First-principles data

Formula & Symmetry & System & Functional & Average volume per atom [Å^3/atom] & lab value \\
\hline
orthorhombic Y$_4$BSeS$_2$ & Cmmm & - & r2SCAN & 22 & - \\
monoclinic C$_6$F$_4$I$_2$ & P2$_1$/c & at 2 GPa & HSE06+D3 & 16 & C6F4I2 (P21/c) at ambient pressure: volume 17.39 Å³/atom (180 K, diffraction) \\
zircon scandium vanadate & - & - & PET-MAD-S 1.6 (machine-learned potential) & 12 & volume 11.72 Å³/atom (diffraction) \\
triclinic C$_{18}$H$_{10}$F$_3$NO$_6$S$_4$ & P$\bar{1}$ & - & rVV10 & 11 & volume 11.74 Å³/atom (300 K, diffraction) \\
rhombohedral CsIrF$_6$ & R$\bar{3}$m & +0.75% uniaxial strain along [0001] & MACE-MPA-0 (machine-learned potential) & 21 & - \\
Ba2Au5Sb2As & P-4m2 & - & r2SCAN & 26 & - \\
tetragonal Zr$_5$In$_2$Sn & I4/mmm & - & PBEsol & 21 & - \\
rhombohedral Cd$_2$RhAl$_3$ & R$\bar{3}$m & at 10 GPa & PET-OMat-S (machine-learned potential) & 16 & - \\
monoclinic AgC$_5$N$_6$H$_3$ & P2$_1$/c & +1.2% uniaxial strain along [001] & MS0 & 11 & unstrained AgC5N6H3 (P21/c): volume 10.72 Å³/atom (273 K, diffraction) \\
cubic FeIr$_3$ & Pm$\bar{3}$m & +0.8% uniaxial strain along [001] & BEEF-vdW & 14 & - \\
HfNiGe & Pnma & - & PBEsol & 15 & - \\
rhombohedral lutetium(III) selenide & R$\bar{3}$ & - & r2SCAN & 28 & - \\
YPo & P63/mmc & - & r2SCAN & 32 & YPo (Fm-3m): volume 30.53 Å³/atom (diffraction) \\
BeHg3SeTe3 & Amm2 & - & r2SCAN & 31 & - \\
tetragonal Ag$_2$Li$_2$TiS$_4$ & I$\bar{4}$2m & - & r2SCAN & 21 & - \\
tetragonal copper peroxide & I4$_1$/amd & - & r²SCAN+D3(BJ) & 10 & CuO2 (Fmmm): volume 18.93 Å³/atom (diffraction) \\